Calculated properties

AlTaO4 in C2/c; DFT-PBEsol (remark: without LO-TO splitting); highest optical phonon frequency at Γ 801 cm⁻¹
Hg6S5Te in P3m1; DFT-r2SCAN (remark: without LO-TO splitting); highest optical phonon frequency at Γ 277 cm⁻¹
alpha-CaF2, sheared by +1.12% between the [001] and [110] axes; DFT-PBEsol (remark: without LO-TO splitting); highest optical phonon frequency at Γ 320 cm⁻¹; vs measured: unstrained CaF2 (fluorite, Fm-3m): highest zone-centre phonon = 323 cm⁻¹ (single crystal, 300 K, Raman spectroscopy)
BaB2ZrS3O3 in P1; DFT-r2SCAN (remark: without LO-TO splitting); highest optical phonon frequency at Γ 1243 cm⁻¹